Compound  Symmetry  System  experiment  Functional  Remark  Result
AgFeF4  Cmmm  -1.5% uniaxial strain along [100], other dimensions held  -  MACE-MPA-0 (machine-learned potential)  -  strain energy 1.601 meV per atom; longitudinal stress in uniaxial tension (+) or compression (−) -2.264 GPa
CuCo  R-3m, #166  -  -  LAK  -  DOS near E_F (about ±0.2 eV) 0.429 states/eV per atom; average v_F 5.895 10⁵ m/s; DOS spin polarization near E_F -36.93 %; maximum spin magnetic moment on a single atom 2.013 Bohr magnetons
copper scandium oxide  P63/mmc, #194  on the lattice of CuGaO2  unstrained CuScO2 (3-layer polytype, R-3m): optical gap 3.88 eV (powder, UV-vis absorption spectra)  HSE  -  calculated E_g^dir 3.474 eV
SnGe2N4  Imma, #74  -  -  DFT-LDA  -  conduction-band effective mass 0.16 mₑ
gallium(III) nitride  -  2D form  -  GGA-PBEsol  -  average two-dimensional elastic modulus E_2D 107.3 N/m
ilmenite-type potassium metaantimonate  -  -  -  B3LYP  -  calculated E_g^dir 5.057 eV
NaMgAlO3  C2/c  -  -  GGA-PBEsol  -  conduction-band effective mass 0.34 mₑ
MnGe  P213  -1.5% biaxial strain in the (001) plane  -  GGA-PBEsol  doubtful  DOS near E_F (about ±0.2 eV) 0.780 states/eV per atom
PdCo2NiSi8  C2/m  -  -  r²SCAN  -  heat of formation -0.36 eV per atom
Nb3TaSb4  Pmm2, #25  -  -  GGA-PBE  -  atomic volume 21.4 Å3/atom
calcium metaplumbate  I4/mcm, #140  -  -  LAK  -  atomic volume 14.5 Å3/atom
iron(III) chloride  P63/mcm, #193  -  FeCl3 (R-3): ordered moment 4.3 μB (for Fe, 4.2 K)  DFT-LDA  -  DOS near E_F (about ±0.2 eV) 0.720 states/eV per atom; DOS spin polarization near E_F -99.16 %; maximum spin magnetic moment on a single atom 0.939 Bohr magnetons